Computed values

FeO3Tb in Pnma; GGA-PBEsol (remark: 4f levels left out); computed least direct gap: 0.35 eV
O4SiZn2 in R-3; AM05; computed least direct gap: 2.96 eV; vs measured: band gap 5.4 eV (willemite)
LuFe2O4 in R-3m; r²SCANh; computed least direct gap: 1.19 eV; vs measured: optical gap 0.5 eV (roughly, the onset of charge transfer from Fe²⁺ to Fe³⁺, at an unstated temperature, from optical transmittance, on a single crystal)
OTeTh in P4/nmm, on the r2SCAN structure; HISS (remark: it relaxed far from the starting structure); computed least direct gap: 1.74 eV; vs measured: optical gap 1.45 eV (at an unstated temperature, by optical absorption, on a single crystal)
GeIn2Na2Se6 in Cc; vdW-DF3-opt2; computed least direct gap: 1.28 eV; vs measured: band gap 2.47 eV (monoclinic)
alpha-BeCl2; PBE0; computed least direct gap: 8.48 eV
orthorhombic GaLiSe2, on the r2SCAN structure; PBE0; computed least direct gap: 3.86 eV; vs measured: band gap 3.57 eV
MgS in F-43m, on the r2SCAN structure; PBEsol-1/2; computed least direct gap: 5.35 eV
MoSi2-type Al2Os; B3LYP; computed least direct gap: 2.32 eV
RbSe2Tb in R-3m; BLYP (remark: 4f levels left out); computed least direct gap: 2.70 eV
K2PdSe10 in Pbam; MS2; computed least direct gap: 1.18 eV
B4C in Cm, on the r2SCAN structure; QSGW with the vertex; computed least direct gap: 4.49 eV; vs measured: B4C (icosahedral, R-3m): band gap 2.0 eV
F6Li2Zr in P-31m; B3LYP; computed least direct gap: 9.29 eV
CdI2-type VCl2 in P-3m1; rev-vdW-DF2; computed least direct gap: 1.44 eV
monoclinic Cu2GeS3 in Cc; vdW-DF2; computed least direct gap: 0.10 eV; vs measured: band gap 1.59 eV (exciton photoluminescence)
BiCl6Cs2Na in Fm-3m, on the r2SCAN+rVV10 structure; G0W0@HSE06; computed least direct gap: 6.51 eV
Bi12GeO20 in I23, on the r2SCAN structure; GLLB-SC; computed least direct gap: 4.90 eV
Bi4CsTe6 in C2/m; GGA-PBEsol; computed least direct gap: 0.37 eV; vs measured: band gap 0.1 eV (approximate value)
β-CdO3Te, on the r2SCAN structure; LC-ωPBE; computed least direct gap: 9.05 eV
altaite (PbTe); r²SCAN-L; computed least direct gap: 1.12 eV; vs measured: smallest direct gap 0.32 eV (rocksalt, 300 K, direct)
rock-salt HoN, on the r2SCAN structure; B3LYP (remark: 4f levels left out); computed least direct gap: 1.79 eV; vs measured: HoN (Fm-3m): smallest direct gap 1.48 eV (film, optical spectroscopy)
Eu3In2P4 in Pnnm, on the r2SCAN+rVV10 structure; HISS; computed least direct gap: 0.59 eV; vs measured: band gap 0.45 eV (orthorhombic, 298 K)
marokite (CaMn2O4); MS2; computed least direct gap: 2.12 eV
CoTa2O6 in P42/mnm; PBE0; computed least direct gap: 4.77 eV; vs measured: band gap 3.22 eV (trirutile, powder, UV-Vis diffuse reflectance)